Computed values

Task: estimate the r2SCAN meta-GGA result for a stannite copper magnesium tin sulfide(001) slab.
Answer: surface energy 0.4 J/m²

Q: What does r2SCAN, without spin-orbit coupling, averaged at 300 K, over all directions give for wurtzite-derived Zn2PN3?
A: The mean hole mass is 0.90 mₑ.

Q: What does r2SCAN meta-GGA give for the (010) surface of Hf4PdCu in Cmmm?
A: The surface energy is 1.8 J/m².

Task: estimate the r2SCAN meta-GGA result for a Pd3In(111) slab in Pm-3m, #221.
Answer: adsorption energy of H by r2SCAN -0.63 eV, adsorption energy of O by r2SCAN 1.45 eV and adsorption energy of H less that of O by r2SCAN -2.08 eV

Q: What does r2SCAN+rVV10 give for Ga6Se7 in P21/m?
A: The magnetic moment is 0.0 μB per atom.

Q: What does r2SCAN meta-GGA give for Ba4O3 in R-3m, #166?
A: The density is 5.40 g/cm³, the energy above competing phases is 62 meV/atom, the cohesive energy is 4.69 eV/atom and the states at Fermi level is 0.40 per eV per atom.

Q: What does DFT-LDA give for Ti6Ge5 in Ibam, #72?
A: The magnetic moment is 0.0 μB per atom.

Task: estimate the r2SCAN meta-GGA result for Hf4CuSi4 in C2/m, #12.
Answer: volume 16 Å³ per atom
Measurements on it find a volume of 16.43 Å³/atom (296 K, diffraction).

Q: What does r2SCAN meta-GGA give for a SmZn(110) slab in Pm-3m, #221?
A: The surface energy is 1.0 J/m².

Q: What does r2SCAN meta-GGA give for KNb6S8 in P-3, #147?
A: The bulk modulus is 101 GPa.

Task: estimate the r2SCAN+rVV10 result for Li2Cu2ZrSe4 in C2/m, #12.
Answer: shear modulus 20 GPa and Young's modulus 52 GPa

Q: What does r2SCAN+rVV10 give for a K2Pb2Te3(011) slab in Pnma, #62?
A: The surface energy is 0.3 J/m².

Q: What does RPBE give for a Ca3MgO(100) slab in Pm-3m, #221?
A: The adsorption energy of N by RPBE is -1.36 eV.

Q: What does r2SCAN meta-GGA give for TiRh2Cu in P4/mmm?
A: The volume is 14 Å³ per atom.

Q: What does HSE06 hybrid DFT give for Mg10TiSnO8(BO3)4 in C2/m, #12?
A: The calculated band gap is 5.3 eV.

Task: estimate the MS2 result for Co6Al19 in C2/m, #12.
Answer: volume 14 Å³ per atom